Simulation summary

* ZnCr2Se4 (#227): DFT-PBEsol lattice constant a 10.396 angstrom; vs observed: a = 10.498 Å (cubic spinel, 300 K, X-ray diffraction)
* potassium lutetium double tungstate (#15): optB86b-vdW lattice constant a 10.632 angstrom, lattice parameter b 10.261 angstrom, length of lattice vector c 7.488 angstrom, unit-cell angle β 130.71 °; vs observed: a = 10.576, b = 10.214, c = 7.487 Å (single crystal, single-crystal X-ray diffraction, on the paper's own axes)
* 6H-perovskite Ba3MgSb2O9: r2SCAN+D4 lattice constant a 5.842 angstrom, length of lattice vector c 14.422 angstrom; vs observed: a = 5.844, c = 14.409 Å (diffraction)
* yellow indium monochloride: SCAN lattice constant a 12.357 angstrom; vs observed: a = 12.37 Å (cubic)
* Cs2Hg3S4 (#72): PBE+D3 lattice constant a 6.325 angstrom, lattice parameter b 11.643 angstrom, length of lattice vector c 14.374 angstrom; vs observed: a = 6.278, b = 11.601, c = 14.431 Å (293 K, diffraction, on the paper's own axes)
* Tl6SI4 (P4/mnc): LAK lattice constant a 9.595 angstrom, length of lattice vector c 10.027 angstrom; vs observed: a = 9.176, c = 9.588 Å (293 K, diffraction)
* silver gallium ditelluride (#122): revPBE+D3 lattice constant a 6.302 angstrom, length of lattice vector c 11.979 angstrom; vs observed: a = 6.288, c = 11.94 Å
* MoPt2-type VPt2 (#71): DFT-PBE lattice constant a 2.742 angstrom, lattice parameter b 3.822 angstrom, length of lattice vector c 8.419 angstrom; vs observed: a = 2.724 Å (X-ray powder diffraction, on the paper's own axes)
* Heusler Co2MnSn: HSE06+D3 lattice constant a 6.051 angstrom; vs observed: a = 5.984 Å (L2_1 Heusler)
* chalcostibite copper antimony disulphide: BEEF-vdW lattice constant a 6.190 angstrom, lattice parameter b 3.863 angstrom, length of lattice vector c 14.859 angstrom; vs observed: a = 6.018, b = 3.796, c = 14.495 Å (diffraction, on the paper's own axes)
* calcite-type vanadium(III) borate (#167): rev-vdW-DF2 lattice constant a 4.623 angstrom, length of lattice vector c 14.476 angstrom; vs observed: a = 4.573, c = 14.32 Å (diffraction)
* PbFeO(BO3) (#62): DFT-PBE lattice constant a 7.068 angstrom, lattice parameter b 6.015 angstrom, length of lattice vector c 8.591 angstrom; vs observed: a = 6.984, b = 5.974, c = 8.345 Å (diffraction, on the paper's own axes)
* CuAu-I-type platinum manganese: DFT-r2SCAN lattice constant a 2.836 angstrom, length of lattice vector c 3.657 angstrom; vs observed: a = 2.827 Å (β1, primitive tetragonal, 50 at.% Pt, c/a = 1.298, X-ray diffraction)
* Rb2CuVS4 (#70): rev-vdW-DF2 lattice constant a 5.422 angstrom, lattice parameter b 13.236 angstrom, length of lattice vector c 23.216 angstrom; vs observed: a = 5.448, b = 13.31, c = 23.431 Å (X-ray diffraction, on the paper's own axes)
* tetragonal CsAuBr3 perovskite (I4/mmm): SCAN lattice constant a 7.770 angstrom, length of lattice vector c 11.412 angstrom; vs observed: a = 7.787 Å (tetragonal distorted perovskite, single crystal, 298 K, single-crystal X-ray diffraction)
* Rb3Ta2AsS11 (Cc): DFT-HSE06 lattice constant a 14.647 angstrom, lattice parameter b 13.369 angstrom, length of lattice vector c 9.864 angstrom, unit-cell angle β 97.94 °
* GdIr2 (Fd-3m): DFT-HSE06 lattice constant a 7.549 angstrom; vs observed: a = 7.55 Å (C15 Cu2Mg type)
* Cs3Nb2AsSe11 (#9): PBE+D3 lattice constant a 15.147 angstrom, lattice parameter b 13.791 angstrom, length of lattice vector c 10.121 angstrom, unit-cell angle β 97.73 °
* Cs3Cu2I5 (#62): rev-vdW-DF2 lattice constant a 10.117 angstrom, lattice parameter b 11.589 angstrom, length of lattice vector c 14.184 angstrom; vs observed: a = 10.174, b = 11.653, c = 14.362 Å (diffraction, on the paper's own axes)
* hexagonal phosphoric anhydride: LAK lattice constant a 9.941 angstrom, length of lattice vector c 13.363 angstrom; vs observed: a = 10.31, c = 13.3 Å (metastable rhombohedral, hexagonal axes)
* Sr2PbO4-type dicadmium stannate: RPBE lattice constant a 5.703 angstrom, lattice parameter b 10.241 angstrom, length of lattice vector c 3.270 angstrom; vs observed: a = 5.546, b = 9.888, c = 3.193 Å (diffraction, on the paper's own axes)
* Sc5Sn3 (#193): B3LYP lattice constant a 8.456 angstrom, length of lattice vector c 6.165 angstrom; vs observed: a = 8.35, c = 6.055 Å (diffraction)
* calcium ferrite-type strontium indium oxide: r2SCANh lattice constant a 9.823 angstrom, lattice parameter b 3.264 angstrom, length of lattice vector c 11.497 angstrom; vs observed: a = 9.809, b = 3.265, c = 11.449 Å (diffraction, on the paper's own axes)
* α-dysprosium: DFT-PBE lattice constant a 3.619 angstrom, length of lattice vector c 5.631 angstrom; vs observed: a = 3.59, c = 5.65 Å (hexagonal)
* LaAu2Ge2 (#139): vdW-DF-cx lattice constant a 4.427 angstrom, length of lattice vector c 10.438 angstrom; vs observed: a = 4.422, c = 10.45 Å (ThCr2Si2-type tetragonal, 300 K, powder XRD)
* CsLu7Se11 (#64): optB86b-vdW lattice constant a 15.843 angstrom, lattice parameter b 13.837 angstrom, length of lattice vector c 19.484 angstrom; vs observed: a = 15.849, b = 13.858, c = 19.509 Å (293 K, diffraction, on the paper's own axes)
* TlAsS2 (#14): SCAN lattice constant a 6.176 angstrom, lattice parameter b 11.447 angstrom, length of lattice vector c 12.513 angstrom, unit-cell angle β 104.80 °
* CZSiS (#31): B3LYP lattice constant a 7.466 angstrom, lattice parameter b 6.589 angstrom, length of lattice vector c 6.241 angstrom; vs observed: a = 7.437, b = 6.4, c = 6.139 Å (single crystal, 296 K, single-crystal X-ray diffraction, on the paper's own axes)
* B33 HfPt (Cmcm): r2SCAN0 lattice constant a 3.327 angstrom, lattice parameter b 10.348 angstrom, length of lattice vector c 4.292 angstrom
* β-manganous sulfide (#216): AM05 lattice constant a 5.374 angstrom; vs observed: a = 5.6 Å (β, cF8)
* antiferroelectric orthorhombic sodium metaniobate (#57): B3LYP lattice constant a 5.544 angstrom, lattice parameter b 5.630 angstrom, length of lattice vector c 15.535 angstrom; vs observed: a = 3.915 Å (perovskite, on the paper's own axes)
* brown phase BaNd2CuO5: DFT (LDA) lattice constant a 6.607 angstrom, length of lattice vector c 5.723 angstrom; vs observed: a = 6.703, c = 5.819 Å